crystal & space group & system & observed & functional & remark & result \\
\hline
orthorhombic Ca₂Ge & - & - & - & LAK & - & formation energy from the elements -0.60 eV per atom \\
NiSc & No. 221 & - & a = 3.171 Å (polycrystal, X-ray diffraction) & HSE06+D3 & - & lattice constant a 3.095 Å \\
ZnWO4 & P2/c & - & - & r²SCAN0 & the highest of several in any direction & zone-centre longitudinal optic mode frequency 949 cm^-1 \\
CaF2 & Fm-3m & - & refractive index 1.43 (typical value); CaF2 (Fm-3m): size of the birefringence 0.0025 (evaporated film, from columnar microstructure, optic axis normal to film) & r2SCAN & of the electrons alone, at long wavelengths & refractive index n 1.48; birefringence 0.000 \\
chalcopyrite SnZnSb₂ & - & cell and ions relaxed in r2SCAN+rVV10 & - & r²SCAN+rVV10 with independent particles and r²SCAN+rVV10's gap & at long wavelengths & refractive index n 4.21; birefringence 0.0568 \\
hexagonal La₂O₃ & - & - & band gap 6.0 eV (indirect, approximate) & B3LYP & - & computed band gap 5.69 eV \\
perovskite ScLaO₃ & - & geometry: r2SCAN & band gap 6.0 eV (onset of optical conductivity) & G₀W₀@r²SCAN & - & computed minimum direct band gap 6.94 eV \\
wurtzite-stannite CdLi₂GeS₄ & - & - & volume 21.10 Å³/atom (296 K, diffraction) & PBE & - & mean atomic volume 21.9 Å³/atom \\
CuAl2-type NiZr₂ & - & - & a = 6.483, c = 5.267 Å (CuAl2 (C16) type, 298 K) & BLYP & - & lattice constant a 6.563 Å; c-axis length 5.338 Å \\
Mn₂SrAs₂ & No. 164 & - & - & vdW-DF3-opt2 & - & formation energy from the elements -0.56 eV per atom \\
galena (PbS) & Fm-3m & - & volume 25.86 Å³/atom (120 K, diffraction) & r²SCANh & - & mean atomic volume 26.5 Å³/atom \\
cotunnite-type SrH₂ & No. 62 & - & - & HSEsol & - & computed band gap 3.94 eV \\
orthorhombic SiS2 & Ibam & - & - & AM05 & it relaxed far from the starting structure & computed band gap 3.39 eV \\
olivine-type Cd₂GeO₄ & No. 62 & - & volume 13.54 Å³/atom (diffraction) & HSE06+D3 & - & mean atomic volume 13.5 Å³/atom \\
YCl₃ & No. 12 & - & volume 31.05 Å³/atom (diffraction) & rev-vdW-DF2 & - & mean atomic volume 30.1 Å³/atom \\
kagome Sn₂Fe₃ & - & - & net moment 1.18 μB/atom (roughly, at 5 K) & vdW-DF3-opt2 & - & net magnetic moment μ 1.21 μ_B/atom \\